Computed values

- Fe3Sn [P6_3/mmc, hexagonal]: HSE06 DOS near EF (about ±0.4 eV) 0.336 states/eV per atom, spin polarization P close to the Fermi level -33.14 %, maximum local spin moment 3.093 μB; vs measured: ordered moment = 2.2 μB (for Fe, saturation magnetisation)